First-principles data

monoclinic AlLaNi₃Zn [P2/m] by GGA-PBEsol → E_form -0.43 eV atom⁻¹
In3AlAs3P [R3m] by HSE → calculated smallest valence-to-conduction band gap at the same k-point 0.952 eV
K2PdBr4 [I4/mmm] by r²SCAN (remark: without LO-TO splitting) → highest Γ-point phonon frequency 245 cm-1 [measured: K2PdBr4 (P4/mmm): highest zone-centre phonon = 260 cm⁻¹ (vibrational spectroscopy)]
rhombohedral CGe₆Si [R3m] by GGA-PBEsol → atomic volume 19.6 Å³/atom
cubic AuCa₃N [Pm3̄m] by HSE12s → atomic volume 22.6 Å³/atom [measured: volume = 22.42 Å³/atom (diffraction)]
rhombohedral Mo₂SSe₂Te [R3m] by r2SCAN+D3(BJ) → wavenumber of the lowest-lying optical phonon at the Brillouin zone centre (negative if imaginary) 27.43 cm-1
tetragonal HfMo₂N [P4/nmm] by r²SCAN → DOS near EF (about ±0.2 eV) 0.443 states/eV per atom
Cd2PtAg [P4/mmm] by WC (remark: without LO-TO splitting) → highest Γ-point phonon frequency 174 cm-1
cubic AsNb₃ [Pm3̄n] by r²SCAN → wavenumber of the lowest-lying optical phonon at the Brillouin zone centre (negative if imaginary) 137.3 cm-1, electron-phonon coupling strength λ 0.389, electronic mean free path at room temperature 4.954 nm
Ni₂O₄Si spinel, +0.8% equibiaxial strain in (110) by optB88-vdW → largest local magnetic moment (spin contribution) 1.561 μ_B [measured: Ni2O4Si (Pnma): ordered moment = 2.08 μB (for Ni, the larger of two sites' moments, at 2 K, by neutron diffraction, on a powder)]
monoclinic Ca₂Cl₆Pb [C2/m] by r2SCAN+rVV10 → hole effective mass (harmonic mean over directions) 1.832 m_e
tetragonal Pb₄S₃Se₂Sn [I4mm] by HSE → calculated electronic band gap 0.31 eV
Nb5Ag [P4/mmm] by r²SCAN → atomic volume 18.0 Å³/atom
monoclinic Ca₄Se₅Sr₂Te [C2], sheared by +2.25% between the [100] and [010] axes by GGA-PBEsol → calculated electronic band gap 1.74 eV
tetragonal C₅Si₄Ti [I4̄] by LAK → calculated smallest valence-to-conduction band gap at the same k-point 2.561 eV
VMo6 [R-3m] by r²SCAN → lattice constant a 4.421 Å, length of lattice vector c 18.95 Å, ρ 9.731 g/cc, mean nearest-neighbour distance 2.684 Å
tetragonal Hf₂InNb [P4/mmm] by GGA-PBEsol → wavenumber of the lowest-lying optical phonon at the Brillouin zone centre (negative if imaginary) 104.8 cm-1, basal-plane resistivity due to electron-phonon scattering at room temperature 29.51 μΩ cm, phonon-limited resistivity along the c axis at room temperature 90.40 μΩ cm, electron-phonon coupling strength λ 0.734, electronic mean free path at room temperature 2.980 nm
orthorhombic Ba₂O₅W [Pnma], +1% [001] uniaxial strain by r²SCAN (remark: without LO-TO splitting) → highest Γ-point phonon frequency 841 cm-1
rhombohedral ordered Ga₀.₇₅Al₀.₂₅As [R3m], with the lattice vectors of Ga₃AlP₄ by PBE0 → calculated smallest valence-to-conduction band gap at the same k-point 2.926 eV [measured: Ga0.75Al0.25As (alloy, F-43m): band gap = 1.81 eV (film, 300 K, direct, reflectivity)]
cubic F₆K₂MgZn [Fm3̄m] by GGA-PBEsol → static k value 8.2
orthorhombic Ge₃S₂Se₂Sn [Cmmm] by GGA-PBEsol (remark: without LO-TO splitting) → highest Γ-point phonon frequency 224 cm-1
tetragonal Ag₂LaPd₄ [I4/mmm] by r²SCAN → calculated electronic band gap 0.00 eV
hexagonal Ir₃Mo [P6₃/mmc] by GGA-PBEsol → atomic volume 14.2 Å³/atom [measured: volume = 14.29 Å³/atom (diffraction)]
cubic AlCoRhZr [F4̄3m] by PET-OMat-S (machine-learned potential) (remark: not the ground state) → atomic volume 15.1 Å³/atom